r2SCAN predicts that Ga2ZnLa3 (P-3m1) has a bulk modulus B of 53 GPa.
r2SCAN gives ZnSc2La (P4/mmm) a bulk modulus B of 50 GPa.
r2SCAN+U gives RuCoO4 (P2_1/c) a bulk modulus B of 214 GPa.
r2SCAN gives AlGaZnSc (Pmmm) a bulk modulus B of 91 GPa.
r2SCAN predicts that Pr2Te4O11 (C2/c) has a bulk modulus B of 53 GPa.
r2SCAN+U gives W4ScO12 (C2/m) a bulk modulus B of 156 GPa.
r2SCAN gives Y8NiPd2 (C2/m) a bulk modulus B of 56 GPa.
r2SCAN gives V2Ta2TiB6 (Cmmm) a bulk modulus B of 284 GPa.
r2SCAN gives YScNi2Zn (Imm2) a bulk modulus B of 103 GPa.
r2SCAN predicts that tetragonal NbNaO3 (P4/mbm) has a bulk modulus B of 147 GPa. In the lab, NbNaO3 (Pbcm) shows a bulk modulus of 157.5 GPa (298 K).
r2SCAN gives corundum-type Tl2O3 a bulk modulus B of 130 GPa. Experiment gives Tl2O3 (cubic bixbyite-type, Ia-3) a bulk modulus of 156 GPa (300 K, high-pressure angle-dispersive powder XRD).
r2SCAN predicts that SrBa3Si8O8N8 (P1) has a bulk modulus B of 85 GPa.
r2SCAN gives Sc4CuN3 (P6_3/mmc) a bulk modulus B of 148 GPa.
r2SCAN gives CuPtPd2 (Cmmm) a bulk modulus B of 203 GPa.
r2SCAN predicts that bcc Cs has a bulk modulus B of 2 GPa. Experiment gives Cs (Im-3m) a bulk modulus of 2 GPa (measurement temperature between 1 and 300 K).
r2SCAN predicts that FeNb3B7 (Cmcm) has a bulk modulus B of 294 GPa.